When ordered Cs0.25Rb0.5K0.25H [P4/mmm] is calculated with r²SCAN, the density is 2.596 g/cm³, the mean distance to the nearest neighbour is 3.024 Å, the lattice constant a is 6.058 Å, the lattice constant c is 6.048 Å, the mean distance from Rb to its 6 nearest neighbours is 3.027 Å and the mean distance from Cs to its 6 nearest neighbours is 3.027 Å.

We ran r²SCAN on BaSiS3 [C2/m] and found that its density is 3.416 g/cm³, its mean distance to the nearest neighbour is 2.330 Å, its lattice constant a is 11.01 Å, its lattice constant b is 9.010 Å, its lattice constant c is 5.132 Å and its β of the conventional cell is 92.38 °.

When MoNa2O2Se2 [C2/c] is calculated with PBEsol, the density is 3.645 g/cm³, the mean distance to the nearest neighbour is 2.093 Å, the lattice constant a is 11.59 Å, the lattice constant b is 6.612 Å, the lattice constant c is 9.320 Å and the β of the conventional cell is 122.2 °.

We ran r²SCAN on Cu2ZnICl3 [Cm] and found that its density is 4.194 g/cm³, its mean distance to the nearest neighbour is 2.349 Å, its lattice constant a is 7.741 Å, its lattice constant b is 8.073 Å, its lattice constant c is 5.402 Å and its β of the conventional cell is 92.93 °.

When PtTaSi [P6_3mc] is calculated with r²SCAN, the density is 14.53 g/cm³, the mean distance to the nearest neighbour is 2.575 Å, the lattice constant a is 4.250 Å, the lattice constant c is 5.903 Å and the mean distance from the Ta site to its 14 nearest neighbours is 2.880 Å.

We ran r²SCAN on Ru2HfB2 [I4/mmm] and found that its density is 11.11 g/cm³, its mean distance to the nearest neighbour is 2.204 Å, its lattice constant a is 3.737 Å, its lattice constant c is 8.609 Å and its mean distance from the Ru site to its 4 nearest neighbours is 2.227 Å.

We ran r²SCAN on CaSrOTe [P6_3mc] and found that its density is 3.997 g/cm³, its mean distance to the nearest neighbour is 2.467 Å, its lattice constant a is 4.334 Å, its lattice constant c is 13.86 Å and its mean distance from the Ca site to its first shell of neighbours is 2.120 Å.

When NaHS [P2_1/m] is calculated with HSE06, the density is 1.793 g/cm³, the mean distance to the nearest neighbour is 1.774 Å, the lattice constant a is 3.930 Å, the lattice constant b is 4.486 Å, the lattice constant c is 5.978 Å and the β of the conventional cell is 99.78 °. When NaHS (P21/m) is measured, a = 3.916, b = 4.454, c = 5.938 Å (4 K, neutron powder diffraction, on the paper's own axes). When NaHS (R-3m) is measured, the density is 1.79 g/cm³ (298 K).

We ran r²SCAN on Mo3NbCN [Imm2] and found that its density is 9.073 g/cm³, its mean distance to the nearest neighbour is 2.107 Å, its lattice constant a is 4.298 Å, its lattice constant b is 4.314 Å, its lattice constant c is 8.031 Å and its mean distance from the Nb site to its 3 nearest neighbours is 2.152 Å.

We ran r²SCAN on HgZn2Se3 [I2_12_12_1] and found that its density is 7.033 g/cm³, its mean distance to the nearest neighbour is 2.529 Å, its lattice constant a is 4.128 Å, its lattice constant b is 6.965 Å, its lattice constant c is 18.66 Å and its mean distance from the Se site to its 4 nearest neighbours is 2.570 Å.

When ThSrI6 [R-3] is calculated with r²SCAN, the density is 4.704 g/cm³, the mean distance to the nearest neighbour is 3.108 Å, the lattice constant a is 7.809 Å, the lattice constant c is 21.68 Å and the mean distance from the I site to its 2 nearest neighbours is 3.191 Å.

We ran r²SCAN on ordered V4Mo0.5W0.5Al [I4/mmm] and found that its density is 7.363 g/cm³, its mean distance to the nearest neighbour is 2.586 Å, its lattice constant a is 4.354 Å, its lattice constant c is 17.64 Å, its mean distance from Mo to its 14 nearest neighbours is 2.814 Å and its mean distance from W to its 14 nearest neighbours is 2.812 Å.

We ran r²SCAN on In4Ag2Ni [R-3m] and found that its density is 8.014 g/cm³, its mean distance to the nearest neighbour is 2.681 Å, its lattice constant a is 4.258 Å, its lattice constant c is 29.04 Å and its mean distance from the Ag site to its 8 nearest neighbours is 2.862 Å.

When SnCs2P2 [Ibam] is calculated with r²SCAN, the density is 3.927 g/cm³, the mean distance to the nearest neighbour is 3.017 Å, the lattice constant a is 7.678 Å, the lattice constant b is 14.50 Å, the lattice constant c is 6.782 Å and the mean distance from the Sn site to its 4 nearest neighbours is 2.549 Å.

We ran HSE06 on TiCu4Te2S2 [Fmm2] and found that its density is 5.456 g/cm³, its mean distance to the nearest neighbour is 2.403 Å, its lattice constant a is 7.947 Å, its lattice constant b is 8.270 Å, its lattice constant c is 11.51 Å and its mean distance from S to its 5 nearest neighbours is 2.372 Å.

We ran r²SCAN on YZrIn [P63/mmc] and found that its density is 6.473 g/cm³, its mean distance to the nearest neighbour is 3.077 Å, its lattice constant a is 5.270 Å, its lattice constant c is 6.293 Å and its mean distance from the Y site to its 11 nearest neighbours is 3.270 Å.

We ran rVV10 on Ge2NiF6 [P-3] and found that its density is 4.169 g/cm³, its mean distance to the nearest neighbour is 1.991 Å, its lattice constant a is 5.888 Å, its lattice constant c is 4.217 Å and its mean distance from the Ge site to its 9 nearest neighbours is 2.687 Å.

When TlSrLiCl6 [P312] is calculated with r²SCAN, the density is 3.486 g/cm³, the mean distance to the nearest neighbour is 2.664 Å, the lattice constant a is 6.872 Å, the lattice constant c is 5.959 Å and the mean distance from the Li site to its 6 nearest neighbours is 2.717 Å.

When Zn4Mg2Se3Te3 [P3m1] is calculated with r²SCAN, the density is 4.768 g/cm³, the mean distance to the nearest neighbour is 2.557 Å, the lattice constant a is 4.235 Å, the lattice constant c is 20.85 Å and the mean distance from the Mg site to its 4 nearest neighbours is 2.653 Å.

When NbZrHfN3 [P-6m2] is calculated with r²SCAN, the density is 9.814 g/cm³, the mean distance to the nearest neighbour is 2.236 Å, the lattice constant a is 3.092 Å, the lattice constant c is 16.54 Å and the mean distance from the Nb site to its 6 nearest neighbours is 2.227 Å.

We ran r²SCAN on NiMn [P-6m2] (remark: not the ground state; doubtful) and found that its density is 9.103 g/cm³, its mean distance to the nearest neighbour is 2.438 Å, its lattice constant a is 2.438 Å, its lattice constant c is 4.027 Å and its mean distance from the Ni site to its 12 nearest neighbours is 2.447 Å.

When Al2CuLiO4 [R-3m] (1/1 SL) is calculated with HSE06, the density is 3.983 g/cm³, the mean distance to the nearest neighbour is 1.832 Å, the lattice constant a is 2.858 Å, the lattice constant c is 33.32 Å, the mean distance from Cu to its 2 nearest neighbours is 1.866 Å and the mean distance from Li to its 2 nearest neighbours is 1.747 Å.

When Ge2O3 [R-3] is calculated with r2SCAN+rVV10, the density is 4.856 g/cm³, the mean distance to the nearest neighbour is 1.901 Å, the lattice constant a is 4.837 Å, the lattice constant c is 19.57 Å and the mean distance from Ge to its 3 nearest neighbours is 1.926 Å.

We ran HSE06 on Cs4SnPb3Sb4 [P3m1] and found that its density is 5.664 g/cm³, its mean distance to the nearest neighbour is 3.237 Å, its lattice constant a is 9.253 Å, its lattice constant c is 6.955 Å, its mean distance from Sn to its 3 nearest neighbours is 2.947 Å and its mean distance from Pb to its 3 nearest neighbours is 3.020 Å.

When InRb2CsBrCl3 [Pm] is calculated with r²SCAN, the density is 3.273 g/cm³, the mean distance to the nearest neighbour is 3.235 Å, the lattice constant a is 8.216 Å, the lattice constant b is 4.765 Å, the lattice constant c is 8.299 Å and the β of the conventional cell is 109.2 °.

When RhCu [I41/amd] is calculated with r²SCAN, the density is 10.85 g/cm³, the mean distance to the nearest neighbour is 2.619 Å, the lattice constant a is 3.703 Å, the lattice constant c is 7.427 Å and the mean distance from the Rh site to its 12 nearest neighbours is 2.621 Å.

We ran r²SCAN on CuMoV2 [P4/mmm] and found that its density is 8.092 g/cm³, its mean distance to the nearest neighbour is 2.598 Å, its lattice constant a is 4.095 Å, its lattice constant c is 3.199 Å and its mean distance from the Cu site to its 8 nearest neighbours is 2.598 Å.

When Ag2SnSTe2 [Cmc21] is calculated with r²SCAN, the density is 5.700 g/cm³, the mean distance to the nearest neighbour is 2.601 Å, the lattice constant a is 13.45 Å, the lattice constant b is 7.564 Å, the lattice constant c is 7.124 Å and the mean distance from the Sn site to its 4 nearest neighbours is 2.632 Å.

When MnInP [P4/nmm] is calculated with r²SCAN, the density is 6.936 g/cm³, the mean distance to the nearest neighbour is 2.455 Å, the lattice constant a is 4.000 Å, the lattice constant c is 6.007 Å and the mean distance from the In site to its 9 nearest neighbours is 2.949 Å.

When Au2BaSiO3Se [P1] is calculated with r²SCAN, the density is 7.188 g/cm³, the mean distance to the nearest neighbour is 1.966 Å, the lattice constant a is 5.447 Å, the lattice constant b is 5.702 Å, the lattice constant c is 5.707 Å and the mean distance from the O site to its 2 nearest neighbours is 1.866 Å.

We ran r²SCAN on LaPd4Pt [Cmmm] and found that its density is 11.40 g/cm³, its mean distance to the nearest neighbour is 2.749 Å, its lattice constant a is 5.349 Å, its lattice constant b is 9.255 Å, its lattice constant c is 4.471 Å and its mean distance from the Pt site to its 8 nearest neighbours is 2.687 Å.

We ran r²SCAN on ordered Ba0.5Sr0.5CuSb [Imm2] and found that its density is 5.944 g/cm³, its mean distance to the nearest neighbour is 2.905 Å, its lattice constant a is 4.554 Å, its lattice constant b is 18.52 Å, its lattice constant c is 7.890 Å and its mean distance from Ba to its 12 nearest neighbours is 3.512 Å.